Computed values

crystal	symmetry	case	method	remark	result	experiment
silver lithium aluminum telluride (AgLiAl2Te4)	I-4	-	DFT-PBEsol	-	hole mass (harmonic mean over directions) 0.371 m_e	-
niobium tungsten chromium nitride (Nb4WCr3N4)	Amm2	+1% [100] uniaxial strain	r2SCAN+rVV10	-	theoretical band gap 0.00 eV	-
indium sodium oxide (InNaO)	Pmmm	at a pressure of 2.5 GPa	DFT-r2SCAN	-	density of states within about 0.4 eV of the Fermi level 0.201 states/eV per atom	-
CsAsO2	P3_121	-	TPSS	-	theoretical band gap 2.43 eV	-
Po3Bi2	R-3m	-	rev-vdW-DF2	-	volume 36.9 Å³ per atom	-
intermetallic Ag5Au2	I4/mmm	(100)-plane biaxial strain: -1%	DFT-r2SCAN	doubtful: the k-mesh, or the interpolation on it, may be too coarse	density of states within about 0.2 eV of the Fermi level 0.230 states/eV per atom	-
platinum selenide (PtSe2)	Pnnm	-	optB88-vdW	-	volume 21.6 Å³ per atom	PtSe2 (P-3m1): volume = 20.18 Å³/atom (diffraction)
yttrium scandium indium nitride (Y2ScInN4)	Pmmm	using the Y2ScGaN4 cell parameters	DFT (LDA)	-	theoretical smallest direct gap 0.602 eV	-
Ge2SeTe	-	ultrathin sheet, +1.5% in-plane biaxial strain	HLE17	doubtful	electron affinity 4.45 eV	-
MnPd2In	Fm-3m	+2% biaxial strain in the (001) plane	PBEsol+DMFT	-	largest lasting moment of a d shell in the paramagnet 3.981 μB; largest instantaneous moment of a d shell 4.062 μB	-
Ir4SiGe	Pmn2_1	using the Co4SiGe cell parameters	DFT-r2SCAN	-	elastic Debye temperature 541.0 K	-
thortveitite-type Mg2As2O7	-	-	WC	doubtful: it includes the strain energy of another functional's geometry	formation energy -1.81 eV per atom	-